Sn4S5Se3 [Pm], nanosheet, 2L / LAK (remark: doubtful) / ionisation energy 6.4 eV
zinc-blende CdTe / PBE / atomic volume 36 Å3/atom [experiment: volume 34.01 Å³/atom (diffraction)]
PdTe2 [P-3m1], (11-20) surface, 8.1 Å film / PBEsol / surface energy γ 0.8 J m-2
InGa5As6 [Cm] / LDA / computed VBM–CBM gap 0.0 eV
HfSe2, neutral selenium monovacancy in a sheet, periodic cell with 36 atoms / LDA / maximum site-projected spin moment 0.006 μB
HfNbS4 [P-3m1], neutral Hf vacancy, 24-atom cell / r2SCAN+D3(BJ) / mean outward relaxation of the nearest neighbours around the defect 0.029 Å / maximum atomic displacement in the host lattice 0.038 Å
Hf2ZrSnO8 [Fmm2], neutral oxygen monovacancy (3-fold site), 24 atoms per supercell, pure elements as reference / r2SCAN (remark: doubtful: a label or description may not fit the structure that was computed) / formation energy E_f 3.7 eV
trirutile-type MgTa2O6(100) slab, thickness t = 4.7 Å / PBEsol / avg. NN distance rNN 1.874 Å / film thickness measured between the outermost atomic centers 4.388 Å / shortest interatomic distance d_min 1.804 Å
RuVO4(010) slab [Cmmm], thickness t = 13.1 Å / PBEsol / surface energy γ 0.8 J m-2
GeP [C2/m] / PBE+D3(BJ) / atomic volume 20 Å3/atom [experiment: volume 20.75 Å³/atom (90 K, diffraction)]
In4Al2B2Sb3As5 [Amm2] / SCAN / atomic volume 25 Å3/atom
HfZrO4 [Pmn21], substitutional titanium on the zirconium site, substitution level 1/4 / r2SCAN / lattice parameter a 3.199 Å / lattice parameter b 9.624 Å / c-axis length 4.805 Å / mean distance between the dopant and its 6 nearest neighbours 1.994 Å / volumetric strain based on volume per atom -2.498 %